InGaNAs [R3m] / DFT-PBE / volume: 19.7 Å³ per atom
ZrSnS4, 2D slab / DFT (r2SCAN) / electron affinity: 6.22 eV
YMn2Ge2C [P4/mmm], on the lattice of LaMn2Ge2C / DFT-PBE / density of states within about 0.2 eV of the Fermi level: 0.693 states/eV per atom / spin polarisation near the Fermi level: -11.58 % / largest spin moment on one atom: 0.915 μB
jadeite (NaAlSi2O6) [C2/c], +1.5% isotropic strain within the (001) plane / DFT (r2SCAN) / volume: 10.3 Å³ per atom; vs measured: unstrained NaAlSi2O6 (C2/c): volume 10.04 Å³/atom (204 K, diffraction)
NaPb3 [P4/mmm] / DFT (LDA) (remark: doubtful) / density of states within about 0.2 eV of the Fermi level: 0.457 states/eV per atom / mean Fermi velocity: 6.332 10⁵ m/s
zinc-blende SiGe / LAK / calculated band gap: 1.14 eV; vs measured: Si0.5Ge0.5 (alloy, amorphous): optical gap 1.43 eV (film, hydrogenated a-Si,Ge:H, about 50 at.% Ge, magnetron sputtered, Tauc plot)
GeBiSbSe4, 2D slab / GLLB-SC / calculated smallest direct gap: 1.623 eV
GeSi3O8 [C2/m], +0.75% isotropic strain within the (100) plane / SevenNet-l3i5 (machine-learned potential) / energy relative to the unstrained cell: 1.509 meV/atom / mean in-plane stress, positive in tension: 3.829 GPa